| compound | space group | case | method | remark | result | measured |
|---|---|---|---|---|---|---|
| hexagonal RuB (ruthenium monoboride) | #194 | - | HSE06 hybrid DFT | doubtful: it includes the strain energy of another functional's geometry | energy relative to the P-6m2 phase 56.73 meV/atom | - |
| cubic KVCl6 | #216 | - | DFT (PBEsol) | doubtful | static εr 10 | - |
| cubic calcium difluoride | - | started as fluorite | DFT (PBEsol) | - | V/N 13 Å3/atom | volume = 13.58 Å³/atom (diffraction) |
| orthorhombic ZrTaAu8 | #65 | - | HISS | - | theoretical band gap Eg 0.0 eV | - |
| cubic MgIn3O | #221 | - | MACE-MPA-0 (machine-learned potential) | - | speed of sound (longitudinal, polycrystalline) 2.424 km s⁻¹; aggregate shear-wave velocity VS 1.304 km s⁻¹; elastic-constant Debye temperature TD 158.8 K | - |
| TiMoS4 | Pm | - | HSE12 | - | density of states within about 0.4 eV of the Fermi energy 0.243 states/eV per atom | - |
| Sr2STe | R-3m | on the lattice of Ba2STe | r2SCAN meta-GGA | - | theoretical band gap Eg 2.4 eV | - |
| tetragonal SrAl2Te4 | #125 | -2% biaxial strain in the (110) plane | DFT (PBEsol) | - | lowest optical phonon frequency at Γ (imaginary shown as negative) 38.12 cm⁻¹ | - |
| triclinic ordered CsGaBr0.5Cl2.5 | #1 | +2% biaxial strain in the (001) plane | DFT (PBEsol) | - | E_strain 1.579 meV/atom; average in-plane stress (σxx + σyy)/2 (tensile > 0) 0.340 GPa | - |
| trigonal ordered Ga0.75Al0.25P0.25As0.75 | #156 | -1% biaxial strain in the (0001) plane | AM05 | - | E_strain 2.532 meV/atom; average in-plane stress (σxx + σyy)/2 (tensile > 0) -1.762 GPa | - |
| trigonal InGaAlAs3 | #156 | - | r2SCAN meta-GGA | - | unit cell dimension a 4.110 Å; c lattice constant 10.11 Å; calculated density 4.901 g/cm³; average nearest-neighbor distance ⟨dNN⟩ 2.482 Å; smallest first-neighbour distance of indium 2.579 Å; d_max from In to its first coordination shell 2.635 Å | - |
| monoclinic Au2CuSn | #6 | - | HLE17 | doubtful | average vF 9.319 10⁵ m/s | - |